Simulation summary

Compound & Symmetry & System & measured & Method & Remark & Result \\
\hline
SnTiS$_{4}$ & P$\bar{3}$m1, trigonal & under biaxial strain of +0.8% in the (0001) plane & - & DFT-LDA & doubtful: the gap is so narrow that the bands may be crossed or inverted & calculated direct band gap 0.374 eV \\
calcite-type strontium carbonate & - & -1.5% uniaxial strain parallel to [1$\bar{1}$00] & - & r2SCAN meta-GGA & - & mean transverse strain ε$_{trans}$ 0.640 % \\
Sn$_{2}$CGe & R3m, rhombohedral & under biaxial strain of +1.5% in the (0001) plane & - & DFT-LDA & - & V/N 21.8 A^3/atom \\
Bh PtCo & - & 6 GPa & PtCo (P4/mmm) at ambient pressure: volume 13.34 Å³/atom (diffraction) & PET-OMat-S (machine-learned potential) & - & V/N 13.2 A^3/atom \\
Ga$_{3}$InS$_{4}$ & P3m1, trigonal & - & - & PET-OMAD-S+D3(BJ) (machine-learned potential) & - & bulk modulus 39 GPa \\
zircon-type scandium phosphate & - & +0.75% uniaxial strain parallel to [110] & - & PET-OMat-S (machine-learned potential) & - & ΔE vs. the undeformed cell 0.208 meV atom⁻¹; σ$_{uniaxial}$ (tensile > 0) 0.803 GPa \\
SnMn$_{3}$ & I4/mmm, tetragonal & - & - & GGA-PBEsol & - & mass per unit volume 8.633 g/cm^3; average nearest-neighbor distance ⟨d$_{NN}$⟩ 2.659 Å; lattice parameter along the a axis 3.862 Å; c-axis length 7.313 Å; average distance from the Sn site to its 12 nearest neighbors 2.683 Å \\
SnAl$_{2}$Sc$_{2}$ & P4/mbm, tetragonal & - & - & PET-OMat-S (machine-learned potential) & without LO-TO splitting & highest Γ-point phonon frequency 373 1/cm \\
ZrCuPb2 & P4/nmm & +2.4% biaxial strain in the (001) plane & - & GGA-PBEsol & - & DOS within ~0.2 eV of E$_{F}$ 0.531 states/eV per atom; average in-plane stress (tensile positive) 2.828 GPa \\
AlGa$_{2}$In$_{2}$As$_{5}$ & Imm2, orthorhombic & under biaxial strain of +2.4% in the (001) plane & - & GGA-PBEsol & - & V/N 25.4 A^3/atom \\
CoFe$_{4}$Mn$_{3}$ & C2/m, monoclinic & -2% uniaxial strain parallel to [100] & - & GGA-PBEsol & - & V/N 10.8 A^3/atom \\
SnIn$_{4}$SiO$_{10}$ & Amm2, orthorhombic & - & - & r2SCAN meta-GGA & - & directional harmonic mean hole mass ⟨1/m$_{h}$*⟩⁻¹ 2.747 mₑ \\
cubic barium zirconate & - & -1.2% uniaxial strain parallel to [111] & unstrained BaZrO3 (cubic perovskite, Pm-3m): highest zone-centre phonon 516 cm⁻¹ (single crystal, infrared reflectivity with Kramers-Kronig analysis) & revPBE & without LO-TO splitting & highest Γ-point phonon frequency 474 1/cm \\
cubic perovskite KNiF3 & Pm-3m & -3% biaxial strain in the (001) plane & unstrained KNiF3 (perovskite, Pm-3m): density 3.99 g/cm³ & GGA-PBE & - & mass per unit volume 4.000 g/cm^3; average nearest-neighbor distance ⟨d$_{NN}$⟩ 2.153 Å; d$_{min}$(K–first shell) 2.784 Å; first-shell K bond distance (max.) 2.858 Å; perpendicular strain ε$_{⊥}$ along the (001) normal 2.080 % \\
Ti$_{4}$ZrN$_{5}$ & Immm, orthorhombic & - & - & GGA-PBE & - & DOS within ~0.2 eV of E$_{F}$ 0.433 states/eV per atom \\
ReMoS$_{4}$ & P$\bar{6}$m2, hexagonal & same cell size and shape as MoReSe$_{4}$ & - & rev-vdW-DF2 & - & average nearest-neighbor distance ⟨d$_{NN}$⟩ 2.422 Å; average distance from the S site to its 3 nearest neighbors 2.422 Å \\
WTaSe$_{4}$ & - & 2D form, uniaxial ΔL/L$_{0}$ = +2% along the in-plane direction orthogonal to a shortest lattice vector & - & GGA-PBE & - & transverse in-plane strain ε$_{trans}$ -0.438 % \\
Ti2CN & P3m1 & - & - & GGA-PBE & - & heat of formation -1.36 eV/atom \\
titanium(III) oxychloride & - & 2D form & - & optB86b-vdW & - & vacuum work function 5.31 eV \\
CoNiSi2 & Pmc21 & - & - & GFN1-xTB (tight binding) & - & V/N 13.0 A^3/atom \\
Al$_{4}$Ga$_{2}$SbAs$_{5}$ & P3m1, trigonal & - & - & GGA-PBE & - & heat of formation -0.38 eV/atom \\
AlMgLuC$_{2}$ & P$\bar{4}$m2, tetragonal & - & - & GGA-PBE & - & directional harmonic mean hole mass ⟨1/m$_{h}$*⟩⁻¹ 0.750 mₑ \\
pyrite-type palladium diselenide & - & - & - & rVV10 & - & Poisson's ratio (Hill) 0.404; longitudinal wave speed c$_{L}$ in a polycrystal 3.902 km/s; polycrystalline transverse sound velocity 1.568 km/s; Debye temperature from elastic constants 191.0 K \\
AlInCu$_{2}$O$_{4}$ & P$\bar{3}$m1, trigonal & - & - & SevenNet-0 (machine-learned potential) & - & C$_{44}$ 17.09 GPa; Poisson's ratio (Hill) 0.376; longitudinal wave speed c$_{L}$ in a polycrystal 5.759 km/s; polycrystalline transverse sound velocity 2.568 km/s; Debye temperature from elastic constants 375.1 K \\
Sn$_{4}$C$_{3}$Ge & R3m, rhombohedral & - & - & DFT-LDA & - & DOS within ~0.2 eV of E$_{F}$ 0.152 states/eV per atom \\
LiInTe & Pnma, orthorhombic & - & - & PET-OMat-S (machine-learned potential) & - & bulk modulus 19 GPa \\
Sc$_{2}$MgSiO$_{6}$ & P$\bar{6}$m2, hexagonal & - & - & MACE-MPA-0+D3(BJ) (machine-learned potential) & - & V/N 10.7 A^3/atom \\
Zn6SSe3Te2 & P3m1 & at 3 GPa & - & GLLB-SC & - & directional harmonic mean hole mass ⟨1/m$_{h}$*⟩⁻¹ 0.280 mₑ \\
LiRbF$_{2}$ & C2/c, monoclinic & +2.4% axial strain along [100] at fixed cross-section & - & GGA-PBEsol & - & calculated direct band gap 6.256 eV \\
octalithium stannate & R$\bar{3}$, rhombohedral & under biaxial strain of +2% in the (10$\bar{1}$0) plane & - & HSE06@PBE & - & calculated bandgap 5.49 eV \\
SiGe$_{7}$ & Amm2, orthorhombic & +2% uniaxial strain parallel to [010] & - & DFT-LDA & - & V/N 22.6 A^3/atom \\
SnZrBa$_{2}$O$_{6}$ & Fm$\bar{3}$m, cubic & +0.75% uniaxial strain parallel to [111] & - & GGA-PBE & - & ΔE vs. the undeformed cell 0.532 meV atom⁻¹; σ$_{uniaxial}$ (tensile > 0) 1.618 GPa \\